{"formula": "PZT 50/50", "sg": "I4mm", "xc": "DFT-PBEsol", "lattice parameter a [Å]": 5.663, "lattice constant c [Å]": 8.313, "mass per unit volume [g cm⁻³]": 8.090, "average nearest-neighbor distance ⟨d_NN⟩ [Å]": 2.046}
{"formula": "cubic strontium titanate", "lab value": "a = 3.905 Å (cubic perovskite, bulk), density = 5.13 g/cm³ (synthetic)", "xc": "DFT-PBEsol", "lattice parameter a [Å]": 3.896, "mass per unit volume [g cm⁻³]": 5.153, "average nearest-neighbor distance ⟨d_NN⟩ [Å]": 2.109, "minimum first-shell distance around Ti [Å]": 1.948, "longest center-to-vertex distance in the Ti coordination polyhedron [Å]": 1.948}
{"formula": "Si₇C₆Ge", "sg": "R3m", "xc": "rev-vdW-DF2", "lattice parameter a [Å]": 3.071, "lattice constant c [Å]": 61.86, "mass per unit volume [g cm⁻³]": 3.366, "average nearest-neighbor distance ⟨d_NN⟩ [Å]": 1.930, "minimum first-shell distance around Ge [Å]": 2.508, "longest center-to-vertex distance in the Ge coordination polyhedron [Å]": 2.508}
{"formula": "manganese(II) chloride", "sg": "C2/m", "case": "-1.2% equibiaxial strain in (001)", "lab value": "unstrained MnCl2 (C19, R-3m): density = 2.977 g/cm³", "xc": "rVV10", "lattice parameter a [Å]": 6.306, "b-axis lattice constant [Å]": 3.649, "lattice constant c [Å]": 6.198, "mass per unit volume [g cm⁻³]": 3.116, "average nearest-neighbor distance ⟨d_NN⟩ [Å]": 2.538, "minimum first-shell distance around Cl [Å]": 2.538}
{"formula": "PbSiCSn", "sg": "Cm", "case": "pressure: 0.5 GPa", "xc": "DFT-PBEsol", "remark": "doubtful: the cells may differ in a second way, such as a distortion that only some of them made, so their differences needn't come from the stated change", "lattice parameter a [Å]": 26.76, "lattice constant c [Å]": 5.736, "mass per unit volume [g cm⁻³]": 7.523, "relative volume change [%]": -2.397}
{"formula": "Ti₃Hf₂C₂N₃", "sg": "R3m", "case": "+1.2% equibiaxial strain in (0001)", "xc": "DFT-PBE", "lattice parameter a [Å]": 3.171, "lattice constant c [Å]": 37.79, "mass per unit volume [g cm⁻³]": 8.578, "average nearest-neighbor distance ⟨d_NN⟩ [Å]": 2.203, "minimum first-shell distance around Ti [Å]": 2.162, "longest center-to-vertex distance in the Ti coordination polyhedron [Å]": 2.217}
{"formula": "In₂GaAlN₄", "sg": "P3m1", "case": "-0.8% equibiaxial strain in (0001)", "xc": "DFT-PBEsol", "lattice parameter a [Å]": 3.305, "lattice constant c [Å]": 22.00, "mass per unit volume [g cm⁻³]": 6.103, "average nearest-neighbor distance ⟨d_NN⟩ [Å]": 1.976, "minimum first-shell distance around Ga [Å]": 1.919, "longest center-to-vertex distance in the Ga coordination polyhedron [Å]": 2.005}
{"formula": "α-GaPO4", "sg": "P3121", "lab value": "a = 4.901, c = 11.048 Å (α-quartz homeotype, single crystal, 298 K), density = 3.567 g/cm³ (trigonal)", "xc": "DFT (LDA)", "lattice parameter a [Å]": 4.831, "lattice constant c [Å]": 10.96, "mass per unit volume [g cm⁻³]": 3.702, "average nearest-neighbor distance ⟨d_NN⟩ [Å]": 1.580, "minimum first-shell distance around Ga [Å]": 1.805, "longest center-to-vertex distance in the Ga coordination polyhedron [Å]": 1.818}
{"formula": "Cs2KNi2F9", "sg": "P63/mmc", "xc": "PBE+U", "lattice parameter a [Å]": 6.161, "lattice constant c [Å]": 15.17}
{"formula": "scandium aluminate", "sg": "R3c", "case": "-1.5% equibiaxial strain in (0001)", "lab value": "unstrained ScAlO3 (perovskite, Pnma): density = 4.28 g/cm³", "xc": "DFT-PBEsol", "lattice parameter a [Å]": 4.994, "lattice constant c [Å]": 13.30, "mass per unit volume [g cm⁻³]": 4.159, "average nearest-neighbor distance ⟨d_NN⟩ [Å]": 1.897, "minimum first-shell distance around Al [Å]": 1.862, "longest center-to-vertex distance in the Al coordination polyhedron [Å]": 1.956}
{"formula": "AgIn", "sg": "R-3m", "case": "+3% equibiaxial strain in (0001)", "xc": "DFT-PBEsol", "lattice parameter a [Å]": 3.264, "lattice constant c [Å]": 13.49, "mass per unit volume [g cm⁻³]": 8.915, "average nearest-neighbor distance ⟨d_NN⟩ [Å]": 2.934, "minimum first-shell distance around In [Å]": 2.934, "longest center-to-vertex distance in the In coordination polyhedron [Å]": 3.264}
{"formula": "Cs₂Fe₂As₂O₉", "sg": "P-1", "xc": "PBE+U", "lattice parameter a [Å]": 5.249, "b-axis lattice constant [Å]": 7.527, "lattice constant c [Å]": 8.455}
{"formula": "NiTiCl₆", "sg": "R3", "xc": "rev-vdW-DF2", "lattice parameter a [Å]": 5.980, "lattice constant c [Å]": 17.10, "mass per unit volume [g cm⁻³]": 3.004, "average nearest-neighbor distance ⟨d_NN⟩ [Å]": 2.354, "minimum first-shell distance around Ti [Å]": 2.351, "longest center-to-vertex distance in the Ti coordination polyhedron [Å]": 2.352}
{"formula": "nickel oxide", "sg": "R-3m", "case": "+2% equibiaxial strain in (11-20)", "lab value": "unstrained NiO (NaCl type, rhombohedrally distorted, R-3m): a = 4.18 Å; unstrained NiO (trigonal, R-3m): density = 6.79 g/cm³ (296 K, X-ray density)", "xc": "DFT-PBEsol", "lattice parameter a [Å]": 2.952, "lattice constant c [Å]": 7.232, "mass per unit volume [g cm⁻³]": 6.963, "average nearest-neighbor distance ⟨d_NN⟩ [Å]": 2.059, "minimum first-shell distance around Ni [Å]": 2.059, "longest center-to-vertex distance in the Ni coordination polyhedron [Å]": 2.101}
{"formula": "RbAuSe", "sg": "Cmcm", "lab value": "a = 6.782, b = 8.332, c = 6.744 Å (diffraction, on the paper's own axes)", "xc": "DFT-PBEsol", "lattice parameter a [Å]": 6.762, "b-axis lattice constant [Å]": 8.361, "lattice constant c [Å]": 6.788, "mass per unit volume [g cm⁻³]": 6.255, "average nearest-neighbor distance ⟨d_NN⟩ [Å]": 2.760, "minimum first-shell distance around Rb [Å]": 3.434}
{"formula": "Ta₄AlC₃ MAX phase", "case": "+2.4% equibiaxial strain in (0001)", "lab value": "unstrained Ta4AlC3 (α, 413 MAX phase, P63/mmc): a = 3.11, c = 24.1 Å; unstrained Ta4AlC3 (β, 413 MAX phase, P63/mmc): density = 13.2 g/cm³", "xc": "DFT-r2SCAN", "lattice parameter a [Å]": 3.200, "lattice constant c [Å]": 23.73, "mass per unit volume [g cm⁻³]": 12.42, "average nearest-neighbor distance ⟨d_NN⟩ [Å]": 2.294, "minimum first-shell distance around Ta [Å]": 2.189, "longest center-to-vertex distance in the Ta coordination polyhedron [Å]": 2.270}
{"formula": "In₅Cl₉", "sg": "R-3c", "case": "+1.2% equibiaxial strain in (0001)", "lab value": "unstrained In5Cl9 (R-3c): a = 12.343, c = 17.831 Å (diffraction)", "xc": "DFT-PBEsol", "lattice parameter a [Å]": 12.38, "lattice constant c [Å]": 17.32, "mass per unit volume [g cm⁻³]": 3.867, "average nearest-neighbor distance ⟨d_NN⟩ [Å]": 2.648, "minimum first-shell distance around Cl [Å]": 2.429, "longest center-to-vertex distance in the Cl coordination polyhedron [Å]": 2.656}
{"formula": "LiAgTa2O6", "sg": "R3", "case": "-1% biaxial strain in the (0001) plane", "xc": "DFT-PBEsol", "lattice parameter a [Å]": 5.291, "lattice constant c [Å]": 13.97, "mass per unit volume [g cm⁻³]": 8.426, "average nearest-neighbor distance ⟨d_NN⟩ [Å]": 1.990, "minimum first-shell distance around Ta [Å]": 1.938, "longest center-to-vertex distance in the Ta coordination polyhedron [Å]": 2.047}
{"formula": "Ta₂NbVO₁₀", "sg": "Pm", "xc": "DFT-PBE", "lattice parameter a [Å]": 3.970, "b-axis lattice constant [Å]": 3.801, "lattice constant c [Å]": 12.77, "mass per unit volume [g cm⁻³]": 5.736, "average nearest-neighbor distance ⟨d_NN⟩ [Å]": 1.836, "conventional-cell β [deg]": 90.02}
{"formula": "Co₆ZrSiGe₅", "sg": "P6mm", "case": "pressure: 10 GPa", "xc": "DFT-PBEsol", "lattice parameter a [Å]": 4.885, "lattice constant c [Å]": 7.607, "mass per unit volume [g cm⁻³]": 8.831, "average nearest-neighbor distance ⟨d_NN⟩ [Å]": 2.388, "minimum first-shell distance around Co [Å]": 2.361, "longest center-to-vertex distance in the Co coordination polyhedron [Å]": 2.552}
{"formula": "Mo₂S₃Te", "case": "2D sheet", "xc": "DFT-r2SCAN", "lattice parameter a [Å]": 3.274, "b-axis lattice constant [Å]": 11.25, "average nearest-neighbor distance ⟨d_NN⟩ [Å]": 2.452, "distance between the outermost atomic planes [Å]": 3.991, "minimum first-shell distance around Mo [Å]": 2.394, "longest center-to-vertex distance in the Mo coordination polyhedron [Å]": 2.723}
{"formula": "NbSiC₂", "sg": "P6₃mc", "case": "pressure: 10 GPa", "xc": "DFT-PBEsol", "lattice parameter a [Å]": 3.157, "lattice constant c [Å]": 10.78, "mass per unit volume [g cm⁻³]": 5.175, "average nearest-neighbor distance ⟨d_NN⟩ [Å]": 1.923, "minimum first-shell distance around Nb [Å]": 2.014, "longest center-to-vertex distance in the Nb coordination polyhedron [Å]": 2.150}
{"formula": "bismuth scandate", "sg": "R3m", "xc": "DFT-PBEsol", "lattice parameter a [Å]": 5.815, "lattice constant c [Å]": 7.404, "mass per unit volume [g cm⁻³]": 6.937, "average nearest-neighbor distance ⟨d_NN⟩ [Å]": 2.048}
{"formula": "MgNiTi₂O₆", "sg": "R3", "case": "-1% equibiaxial strain in (0001)", "xc": "DFT-PBEsol", "lattice parameter a [Å]": 4.970, "lattice constant c [Å]": 13.87, "mass per unit volume [g cm⁻³]": 4.614, "average nearest-neighbor distance ⟨d_NN⟩ [Å]": 1.891, "minimum first-shell distance around Ti [Å]": 1.857, "longest center-to-vertex distance in the Ti coordination polyhedron [Å]": 2.092}
{"formula": "GeSiO4", "sg": "Cmmm", "case": "-3% biaxial strain in the (001) plane", "xc": "DFT-PBEsol", "lattice parameter a [Å]": 5.880, "b-axis lattice constant [Å]": 5.945, "lattice constant c [Å]": 2.839, "mass per unit volume [g cm⁻³]": 5.511, "average nearest-neighbor distance ⟨d_NN⟩ [Å]": 1.780, "minimum first-shell distance around Ge [Å]": 1.855}
{"formula": "Mg₅ZnO₆", "sg": "Cmmm", "case": "-1% equibiaxial strain in (001)", "xc": "DFT-PBEsol", "lattice parameter a [Å]": 4.179, "b-axis lattice constant [Å]": 12.54, "lattice constant c [Å]": 4.252, "mass per unit volume [g cm⁻³]": 4.217, "average nearest-neighbor distance ⟨d_NN⟩ [Å]": 2.081, "minimum first-shell distance around Zn [Å]": 2.090}
{"formula": "ZnGaAlO₄", "sg": "R3m", "xc": "DFT-PBEsol", "lattice parameter a [Å]": 3.124, "lattice constant c [Å]": 25.70, "mass per unit volume [g cm⁻³]": 5.186, "average nearest-neighbor distance ⟨d_NN⟩ [Å]": 1.926, "minimum first-shell distance around Ga [Å]": 1.804, "longest center-to-vertex distance in the Ga coordination polyhedron [Å]": 2.051}
{"formula": "PbSi₇C₈", "sg": "P3m1", "case": "ε_[0001] = +0.75%, uniaxial", "xc": "DFT (LDA)", "lattice parameter a [Å]": 3.133, "lattice constant c [Å]": 20.84, "mass per unit volume [g cm⁻³]": 4.686, "average nearest-neighbor distance ⟨d_NN⟩ [Å]": 1.896, "minimum first-shell distance around Si [Å]": 1.828, "longest center-to-vertex distance in the Si coordination polyhedron [Å]": 1.915}
{"formula": "Hf₃SiO₈", "sg": "C2/m", "xc": "DFT-PBE", "lattice parameter a [Å]": 9.285, "b-axis lattice constant [Å]": 6.228, "lattice constant c [Å]": 4.744, "mass per unit volume [g cm⁻³]": 8.371, "average nearest-neighbor distance ⟨d_NN⟩ [Å]": 1.926, "conventional-cell β [deg]": 90.27}
{"formula": "antiperovskite Fe₃NiN", "lab value": "a = 3.79 Å (cubic, 293 K)", "xc": "DFT-PBEsol", "lattice parameter a [Å]": 3.716, "mass per unit volume [g cm⁻³]": 7.775, "average nearest-neighbor distance ⟨d_NN⟩ [Å]": 2.012, "minimum first-shell distance around N [Å]": 1.858, "longest center-to-vertex distance in the N coordination polyhedron [Å]": 1.858}
{"formula": "CoS2", "sg": "Pa-3", "case": "spins ferromagnetic", "lab value": "CoS2 (cattierite, Pa-3): density = 4.82 g/cm³ (natural mineral, minor Ni and Fe); CoS2 (pyrite, Pa-3): a = 5.534 Å", "xc": "DFT-PBEsol", "lattice parameter a [Å]": 5.397, "mass per unit volume [g cm⁻³]": 5.199}
{"formula": "w-BN", "sg": "P63mc", "case": "-0.75% biaxial strain in the (0001) plane", "lab value": "unstrained BN (w-BN, P63mc): a = 2.55, c = 4.213 Å (298 K, X-ray structural analysis); unstrained BN (wurtzite, P63mc): density = 3.49 g/cm³ (calculated from X-ray data)", "xc": "DFT-PBE", "lattice parameter a [Å]": 2.534, "lattice constant c [Å]": 4.226, "mass per unit volume [g cm⁻³]": 3.507, "average nearest-neighbor distance ⟨d_NN⟩ [Å]": 1.556, "minimum first-shell distance around B [Å]": 1.556, "longest center-to-vertex distance in the B coordination polyhedron [Å]": 1.582}